Within GGA-PBEsol, a neutral Al vacancy in Ni2AlO4 (space group I41/amd) (28-atom cell) is found to have a DOS near EF (about ±0.4 eV) of 0.445 states/eV per atom, a spin polarisation in the vicinity of the Fermi level of 87.10 %, a total magnetic moment per cell of 9 μB and a largest local magnetic moment (spin contribution) of 0.897 μB.
Mn_Sc (14-fold site) in orthorhombic Sc5Ge3 (space group Fmmm, orthorhombic) (1 of 20 replaced) was studied in HSE (remark: doubtful: the cells may be in different spin or electronic states, so their differences needn't come from the stated change), where its DOS near EF (about ±0.4 eV) equals 0.513 states/eV per atom.
monoclinic Au2CuSn3 (space group C2/m, monoclinic) was studied in PET-OMAD-S (machine-learned potential), where its compression modulus equals 86 GPa.
tetragonal MnFe5Ni (space group I4mm, tetragonal) was studied in SOGGA (remark: doubtful), where its net magnetic moment μ equals 1.36 μB/atom.
Within MACE-MPA-0 (machine-learned potential), V_Ag^0 (site 3 of 4) in monoclinic Ag2Al (space group Cm, monoclinic) (Al-rich limit, 36-atom supercell) is found to have a formation enthalpy of 0.54 eV.
Within PET-OMAD-S (machine-learned potential), Cu2TaNb3Sb6 (space group Fmm2) is found to have a S-wave velocity of the polycrystalline material of 2.740 km/s and a Debye temperature from elastic constants of 338.5 K.
orthorhombic Zr2Ni2In (space group Cmmm, orthorhombic) was studied in SevenNet-l3i5 (machine-learned potential), where its formation energy from the elements equals -0.48 eV atom⁻¹.
triclinic Ta8PdPt (space group P-1, triclinic) was studied in SOGGA, where its formation energy from the elements equals -0.19 eV atom⁻¹.
Within PET-OMAD-S (machine-learned potential), hexagonal Hf3Zr3GaSb2 (space group P-62m, hexagonal) is found to have a single-crystal elastic constant C44 of 65.54 GPa, a Hill-averaged Poisson ratio of 0.292, a longitudinal wave speed cL in a polycrystal of 4.285 km/s, a S-wave velocity of the polycrystalline material of 2.324 km/s and a Debye temperature from elastic constants of 279.8 K.
The (100) surface of VFePt2 (space group Pmmn) (8.6 Å film) was studied in r²SCAN (remark: doubtful: it includes the strain energy of another functional's geometry), where its surface energy per unit area equals 1.90 J/m2.
Within r²SCAN, tetragonal ordered In0.2Al0.8Sb(100) surface (space group I-4, tetragonal) (slab thickness = 14.8 Å) (remark: doubtful: it includes the strain energy of another functional's geometry) is found to have a surface energy per unit area of 0.99 J/m2.
Within HSE12, orthorhombic ordered Ge0.75Si0.25(010) surface (space group Pmc2_1, orthorhombic) (6.9 Å layer with hydrogen surface passivation) is found to have an E_vac − E_VBM of 4.98 eV.
Within r²SCAN, monoclinic Ag2CuIn4 (space group C2/m, monoclinic) is found to have a DOS near EF (about ±0.2 eV) of 0.360 states/eV per atom.
Within GGA-PBEsol, Sb substituting for Cu in Cu2O (space group Pn-3m) (1 in 16) (remark: doubtful) is found to have a substitution energy of 0.85 eV.
Experimentally, Cu0.8Au0.2 (alloy) has a mean surface energy of 1.16 J/m² (1123 K). Within EAM (force field), the (110) surface of AuCu4 (space group I4/mmm) (3.8 Å film) is found to have a surface energy per unit area of 1.45 J/m2.
Within GGA-PBEsol, Cd3Zn3S2Te4 (space group Pm) (remark: doubtful: the gap is so narrow that the bands may be inverted) is found to have a hole effective mass (harmonic mean over directions) of 0.148 mₑ.
In the lab, GaAs (F-43m) shows a band gap of 1.43 eV (bulk). Within GGA-PBEsol, ZB gallium monoarsenide is found to have a calculated widest gap in the density of states around EF of 0.430 eV and a calculated energy gap between occupied and unoccupied states of 0.430 eV.
Within LDA, CdPb3SSeTe2 (space group Fmmm) (remark: doubtful: it includes the strain energy of another functional's geometry) is found to have an E_mix (ref. Pb4SSeTe2 and Cd4SSeTe2, both Pmmm) of 7.556 meV atom⁻¹.
Within r²SCAN, the (11-20) surface of La2GaTe (space group R-3m) (8.6 Å film) is found to have a mean nearest-neighbor separation of 2.940 Å, a geometric slab thickness excluding atomic radii of 7.338 Å and a shortest interatomic distance of 2.711 Å.
In experiments on undoped SrCu2O2 (I41/amd), the band gap is 3.34 eV (polycrystal, spectroscopic ellipsometry). Within PBE0, Sc_Cu in tetragonal SrCu2O2 (space group I4_1/amd, tetragonal) (1 of 12 replaced) is found to have a calculated widest gap in the density of states around EF of 1.754 eV and a calculated energy gap between occupied and unoccupied states of 1.459 eV.
rhombohedral La2RhSe (space group R-3m, rhombohedral) was studied in r2SCAN+SOC, where its DOS near EF (about ±0.2 eV) equals 0.614 states/eV per atom and its average Fermi velocity equals 4.045 10⁵ m/s.
A neutral Ag vacancy (next to 9 Ag and 3 Cu) in Ag3Cu2 (space group R-3m) (35-atom cell, Ag-rich) was studied in r²SCAN, where its formation enthalpy equals 0.80 eV.
Within WC, V_F^0 (site 1 of 3) in monoclinic CuZnF5 (space group C2/c, monoclinic) (calculated in a cell of 28 atoms) (remark: not the ground state; doubtful: the moment doesn't fit the electron count, so bands are partly filled on this k-mesh) is found to have a total magnetic moment per cell of 4.897 μB and a largest local magnetic moment (spin contribution) of 0.987 μB.
Within MVS, a neutral Ta vacancy in TaV2Si6 (space group C222) (36-atom cell) is found to have a DOS near EF (about ±0.4 eV) of 0.348 states/eV per atom.